Calculated properties

## HgIn3Pd4 [Im-3m]
PBEsol results
formation energy per atom: -0.5 eV atom⁻¹

## I3Rb2Tl [P-3m1]
r2SCAN results
formation energy per atom: -1.4 eV atom⁻¹

## Ge2Nb12SnTe [Fm-3]
r2SCAN results
formation energy per atom: -0.3 eV atom⁻¹

## O5SiZn3 [P1]
HSE06 results
formation energy per atom: -1.9 eV atom⁻¹

## CaFNSr [R3m]
r²SCAN+rVV10 results
formation energy per atom: -2.2 eV atom⁻¹

## LiCu2VO4 [I-4]
r2SCAN results
formation energy per atom: -1.8 eV atom⁻¹

## w-BN [P63mc]
r²SCAN+D4 results
formation energy per atom: -1.4 eV atom⁻¹
measured: formation enthalpy -263.2 kJ/mol (powder, 298.15 K, fluorine bomb calorimetry)

## BiF2SeTl [P3m1]
r²SCAN+rVV10 results
formation energy per atom: -1.6 eV atom⁻¹

## CdGaInSe4 [I-4]
r2SCAN results
formation energy per atom: -0.7 eV atom⁻¹

## KTaB2O6 [Pmn21]
r2SCAN results
formation energy per atom: -2.8 eV atom⁻¹

## Cs3FH4Hg [I4/mcm]
r²SCAN+rVV10 results
formation energy per atom: -0.8 eV atom⁻¹

## FeIr4Os [P4/mmm]
r2SCAN results
formation energy per atom: 0.0 eV atom⁻¹